## Al8P2As3Sb3 (space group No. 8)
HSE06 results
calculated largest spacing between adjacent energy levels near the Fermi level: 1.422 eV
calculated energy separation between the highest filled and lowest empty states: 1.422 eV

## AgCd3PS6 (space group No. 9), neutral native Cd interstitial, periodic cell with 44 atoms
r2SCAN0 results
calculated largest spacing between adjacent energy levels near the Fermi level: 2.588 eV
calculated energy separation between the highest filled and lowest empty states: 2.588 eV

## CaMg2PAs (space group No. 156), neutral vacancy on the Ca sublattice, periodic cell with 45 atoms
LDA results
remark: doubtful: the moment doesn't fit the electron count, so bands are partly filled on this k-mesh
calculated largest spacing between adjacent energy levels near the Fermi level: 1.346 eV
calculated energy separation between the highest filled and lowest empty states: 0.000 eV

## iron trialuminide (space group No. 136), Os replacing Fe, 1-in-8 replacement
M05-2X results
calculated largest spacing between adjacent energy levels near the Fermi level: 2.311 eV
calculated energy separation between the highest filled and lowest empty states: 2.311 eV

## Mn2GeI6 (space group No. 162), neutral antisite Mn on the I sublattice, periodic cell with 27 atoms
LDA results
remark: not the ground state
calculated largest spacing between adjacent energy levels near the Fermi level: 0.714 eV
calculated energy separation between the highest filled and lowest empty states: 0.714 eV

## triclinic CaGe2O5, Si replacing O (site 1 of 5), 1-in-20 replacement
DSH results
calculated largest spacing between adjacent energy levels near the Fermi level: 3.770 eV
calculated energy separation between the highest filled and lowest empty states: 3.770 eV

## CdHgS2 (space group No. 156), I replacing S (next to 4 Cd), 1-in-16 replacement
HSE06 results
calculated largest spacing between adjacent energy levels near the Fermi level: 0.833 eV
calculated energy separation between the highest filled and lowest empty states: 0.000 eV

## strontium molybdate (space group No. 15)
r2SCAN results
calculated largest spacing between adjacent energy levels near the Fermi level: 4.124 eV
calculated energy separation between the highest filled and lowest empty states: 4.124 eV

## Ba2Bi2Se5 (space group P-3m1)
SCAN results
calculated largest spacing between adjacent energy levels near the Fermi level: 0.692 eV
calculated energy separation between the highest filled and lowest empty states: 0.692 eV

## thortveitite-type scandium pyrogermanate, Re replacing Ge, 1-in-6 replacement
r2SCAN results
calculated largest spacing between adjacent energy levels near the Fermi level: 3.025 eV
calculated energy separation between the highest filled and lowest empty states: 0.969 eV

## TeSe2 (space group No. 5), neutral vacancy on the Se sublattice, periodic cell with 24 atoms
optB88-vdW results
calculated largest spacing between adjacent energy levels near the Fermi level: 0.464 eV
calculated energy separation between the highest filled and lowest empty states: 0.464 eV

## Ba3In2O6 (space group No. 139)
r2SCAN results
calculated largest spacing between adjacent energy levels near the Fermi level: 1.363 eV
calculated energy separation between the highest filled and lowest empty states: 1.363 eV
observed: band gap 2.8 eV (tetragonal, powder)

## InGa2Al4N7 (space group No. 160), C replacing N (site 5 of 7), 1-in-21 replacement
HSE06 results
remark: doubtful
calculated largest spacing between adjacent energy levels near the Fermi level: 0.991 eV
net magnetic moment of the simulation cell (spin only): 1 μB

## copper cadmium tin sulfide (space group No. 31), Hg replacing Cd, 1-in-4 replacement
r2SCAN results
calculated largest spacing between adjacent energy levels near the Fermi level: 0.239 eV
calculated energy separation between the highest filled and lowest empty states: 0.239 eV
observed: undoped Cu2CdSnS4 (I-42m): band gap 1.45 eV

## In4S2Se3Te, neutral Te-on-S antisite (site 1 of 2) in a sheet, 20-atom cell
HSE06 results
calculated largest spacing between adjacent energy levels near the Fermi level: 0.902 eV
calculated energy separation between the highest filled and lowest empty states: 0.902 eV

## Cu3TeS3F (space group R3m), neutral Cu-on-S antisite, 32-atom cell
HSE06 results
calculated largest spacing between adjacent energy levels near the Fermi level: 0.387 eV
calculated energy separation between the highest filled and lowest empty states: 0.000 eV

## Cd2SeTe (space group No. 26), Sb replacing Se, 1-in-8 replacement
GW (G0W0@r2SCAN) results
calculated largest spacing between adjacent energy levels near the Fermi level: 0.526 eV

## barium disilicide (space group No. 212)
HISS results
calculated largest spacing between adjacent energy levels near the Fermi level: 0.537 eV
calculated energy separation between the highest filled and lowest empty states: 0.537 eV
observed: BaSi2 (Pnma): band gap 1.3 eV

## SrHfO3 (space group Cmcm), Na substituting for Sr (4-fold site), 25% Na
HSE06 results
remark: doubtful: the k-mesh, or the interpolation on it, may be too coarse
calculated largest spacing between adjacent energy levels near the Fermi level: 5.151 eV
observed: undoped SrHfO3 (cubic perovskite, Pm-3m): band gap 6.1 eV

## Ca3MnN3 (space group No. 63)
HSE12 results
calculated largest spacing between adjacent energy levels near the Fermi level: 1.951 eV
calculated energy separation between the highest filled and lowest empty states: 1.951 eV
largest atomic spin magnetic moment: 2.114 μB

## Cd2Zn4SeTe5 (space group No. 156), neutral vacancy on the Cd sublattice (site 1 of 2), periodic cell with 36 atoms
HSE06 results
remark: doubtful: the run may have ended in a false, metastable or unconverged electronic or spin state
calculated largest spacing between adjacent energy levels near the Fermi level: 0.721 eV
calculated energy separation between the highest filled and lowest empty states: 0.000 eV
net magnetic moment of the simulation cell (spin only): 0.136 μB
largest atomic spin magnetic moment: 0.088 μB

## perovskite zinc metagermanate (space group No. 62), Pb replacing Ge, 1-in-8 replacement
HSE06 results
calculated largest spacing between adjacent energy levels near the Fermi level: 3.284 eV
calculated energy separation between the highest filled and lowest empty states: 3.284 eV

## cassiterite (tin dioxide)
r2SCAN+rVV10 results
calculated largest spacing between adjacent energy levels near the Fermi level: 1.631 eV
calculated energy separation between the highest filled and lowest empty states: 1.631 eV
observed: band gap 3.6 eV (tetragonal)

## CsKCd2P2 (space group P-3m1)
TM results
calculated largest spacing between adjacent energy levels near the Fermi level: 0.393 eV
calculated energy separation between the highest filled and lowest empty states: 0.393 eV